Computed values

[r2SCAN] CV2 [No. 164] (remark: without LO-TO splitting): highest optical phonon frequency at Γ = 684 cm^-1
[PBEsol] KTaO3 [Pm-3m]: volume = 13 A^3/atom [measured: volume = 12.69 Å³/atom (298 K, diffraction)]